Zn2SnSiAs4 in Ama2 / SevenNet-0 (machine-learned potential) (remark: without LO-TO splitting) / highest optical phonon frequency at Γ 321 1/cm
Sc₅Sb₄Se in Immm / DFT-PBEsol / heat of formation -1.12 eV/atom
PtCu₅Al₄ in P3m1 / hybrid DFT (HSE06) (remark: doubtful) / mean density of states in a window of roughly ±0.2 eV centred on E_F 0.346 states/eV per atom
VPt₄Se₈Te₂ in P3m1 / DFT (LDA) (remark: doubtful: it includes the strain energy of another functional's geometry) / heat of formation -0.34 eV/atom
W₄Ir₂PtAg in Pmm2 / rSCAN / mean density of states in a window of roughly ±0.2 eV centred on E_F 0.499 states/eV per atom
BaCu₂GeS₄ in I4̄2m / hybrid DFT (HSE06) / calculated E_g^dir 2.071 eV / median of the energy distribution of optical transitions 6.965 eV; vs experiment: BaCu2GeS4 (P3121): band gap 2.47 eV (powder)
Y₃O in P6₃22 / DFT-PBEsol / heat of formation -1.46 eV/atom
GdCdAsO in P4/nmm, same cell size and shape as GdZnAsO / LDA+U+SOC / net magnetic moment μ 1.74 μB per atom